compound	space group	functional	result	experiment
Ag3Sn	Fm-3m	GGA-PBEsol	ρ 10.10 g/cm3; average distance from each atom to its closest neighbor 2.869 Å; lattice constant a 6.627 Å; average Ag-site bond length (8 nearest neighbors) 2.869 Å	Ag3Sn (Cu3Ti type (oP8), Pmmn): density 9.93 g/cm³
zinc-blende HgSe	-	GGA-PBE	V/N 31.0 Å3/atom	volume 28.15 Å³/atom (diffraction)